Computed values

| Crystal | Symmetry | Case | Method | Remark | Result | lab value |
|---|---|---|---|---|---|---|
| niningerite (MgS) | - | - | r²SCAN+D3(BJ)-ATM | - | calculated E_gap 3.50 eV | - |
| Mg2SO | P4/mmm | +0.5% biaxial strain in the (001) plane | GGA-PBE | - | total energy per atom referenced to zero strain 0.391 meV/atom; mean biaxial stress (tension positive) 0.969 GPa | - |
| Ga5P2As3 | Cm | +3% uniaxial strain along [100] | HSE06@PBE | - | calculated direct band gap 1.518 eV | unstrained GaAs0.6P0.4 (alloy, F-43m): band gap 1.91 eV (300 K) |
| ordered Ga0.25Al0.75N | P3m1 | - | GGA-PBE | - | mass density 3.931 g/cm3; mean nearest-neighbour distance 1.914 Å; a-axis lattice constant 3.150 Å; c-axis length 10.16 Å; Ga-site bond length averaged over the 4 nearest neighbours 1.953 Å | - |
| Fe2HfO4 | Fd-3m | - | GGA-PBE | - | formation energy per atom -1.82 eV per atom | - |
| Y2ZrO5 | Pnma | +3% uniaxial strain along [001] | GGA-PBEsol | - | volume per atom 14.2 Å3/atom | - |
| Al4Br7 | R-3m | - | GGA-PBEsol | - | formation energy per atom -0.79 eV per atom | - |
| ZrMoN2 | P-6m2 | - | MACE-MPA-0 (machine-learned potential) | doubtful: it relaxed to a cell whose proportions differ from the given one's by over 8% | compression modulus 222 GPa | - |
| RuPtCu2Al8 | C2 | -0.5% biaxial strain in the (001) plane | GGA-PBE | - | a-axis lattice constant 7.901 Å; b 6.014 Å; c-axis length 7.952 Å; mass density 5.723 g/cm3; mean nearest-neighbour distance 2.557 Å; shortest center-to-vertex distance in the Cu coordination polyhedron 2.513 Å | - |
| CuAu-ordered GaSb0.5As0.5 | P-4m2 | +0.8% biaxial strain in the (110) plane | GGA-PBE | - | total energy per atom referenced to zero strain 0.831 meV/atom; mean biaxial stress (tension positive) 0.678 GPa | - |
| Ca2NiVO6 | P4/mmm | - | GGA-PBE | - | volume per atom 10.8 Å3/atom | - |
| WS2 | - | 2D sheet, +0.8% uniaxial strain in its plane, at right angles to a shortest lattice vector | GGA-PBE | - | total energy per atom referenced to zero strain 0.753 meV/atom; 2D uniaxial stress σ (positive in tension) 1.084 N/m | - |
| Pb3CdSe4 | C2/m | +3% biaxial strain in the (100) plane | r²SCAN | - | total energy per atom referenced to zero strain 10.56 meV/atom; mean biaxial stress (tension positive) 2.020 GPa | - |
| trigonal LiNbO3 | - | +1% uniaxial strain along [1-100], other dimensions held | HSE06@PBE | - | calculated direct band gap 5.454 eV | unstrained LiNbO3 (R3c): smallest direct gap 4.12 eV (optical absorption) |
| CdZnH2F2 | Cmmm | - | PET-MAD-S 1.6+D3(BJ) (machine-learned potential) | - | formation energy per atom -1.09 eV per atom | - |
| Mg2Ni3Ga | R-3m | - | SevenNet-l3i5 (machine-learned potential) | - | volume per atom 13.9 Å3/atom | - |
| Sn2SeS | - | sheet | LDA | - | mean nearest-neighbour distance 2.611 Å; thickness between the outermost atoms 2.771 Å; a-axis lattice constant 5.851 Å; b 5.857 Å; Sn-site bond length averaged over the 5 nearest neighbours 2.871 Å | - |
| wurtzite BeSe | - | - | GW (G0W0 from PBE) | - | calculated direct band gap 5.357 eV | BeSe (zincblende, F-43m): smallest direct gap 5.5 eV (direct gap at zone centre) |
| Ta3Al5 | Pmmm | +1.2% biaxial strain in the (010) plane | BLYP | - | DOS near EF (about ±0.2 eV) 0.479 states/eV per atom | - |
| NaLiTaNbO6 | R3 | - | PW91 | doubtful: it includes the strain energy of another functional's geometry | formation energy per atom -2.70 eV per atom | - |
| wurtzite InP | P63mc | +1.5% uniaxial strain along [0001] | GGA-PBEsol | - | conduction-band effective mass 0.05 m_0 | InP (P63mc): electron mass 0.078 m_e (nanostructure, along c, magneto-photoluminescence up to 29 T) |
| Al4N3As | P3m1 | - | PBE+D3(BJ) | doubtful: the cell may not be fully relaxed | volume per atom 18.9 Å3/atom | - |
| TaVN2 | Amm2 | +0.8% biaxial strain in the (001) plane | r²SCAN | - | DOS near EF (about ±0.2 eV) 0.075 states/eV per atom; total energy per atom referenced to zero strain 2.903 meV/atom; mean biaxial stress (tension positive) 6.205 GPa | - |
| cubic perovskite SrTaO3 | - | - | GGA-PBEsol | - | DOS near EF (about ±0.2 eV) 0.222 states/eV per atom | - |
| RbKNiAs2 | Cmcm | - | GGA-PBE | - | formation energy per atom -0.41 eV per atom | - |
| ordered AlP0.5As0.5 | P-4m2 | on the lattice of Ga2PAs | GFN1-xTB (tight binding) | - | elastic constant C44 37.11 GPa; ν_VRH 0.233; vL (polycrystal) 5.468 km/s; vt (polycrystal) 3.227 km/s; Debye characteristic temperature from elastic data 373.5 K | - |
| Pb3Zr2O7 | I4/mmm | - | GGA-PBEsol | - | a-axis lattice constant 4.139 Å; c-axis length 20.93 Å; mass density 8.482 g/cm3; mean nearest-neighbour distance 2.189 Å | - |
| Ge2Sc2Te5 | P-3m1 | +3% uniaxial strain along [1-100] | HSEsol | - | calculated E_gap 0.96 eV | - |
| Sn3SiO8 | P2 | +1% uniaxial strain along [100] | rigid-ion Morse (force field) | - | volume per atom 11.0 Å3/atom | - |
| KVSO6 | P2_12_12_1 | +1.8% shear strain between [100] and [010] | LDA | - | mean nearest-neighbour distance 1.659 Å; shortest center-to-vertex distance in the V coordination polyhedron 1.593 Å; longest V–X distance (X = first-shell neighbor) 1.787 Å | - |
| HfNi4Sn | F-43m | +1% biaxial strain in the (001) plane | r²SCAN | - | mass density 10.96 g/cm3; mean nearest-neighbour distance 2.544 Å; shortest center-to-vertex distance in the Hf coordination polyhedron 2.817 Å; longest Hf–X distance (X = first-shell neighbor) 2.970 Å; perpendicular strain ε⊥ along the (001) normal -1.066 % | - |
| Cs2PbSnCl6 | P4/m | - | PET-OMat-S+D3(BJ) (machine-learned potential) | - | elastic constant C44 6.30 GPa | - |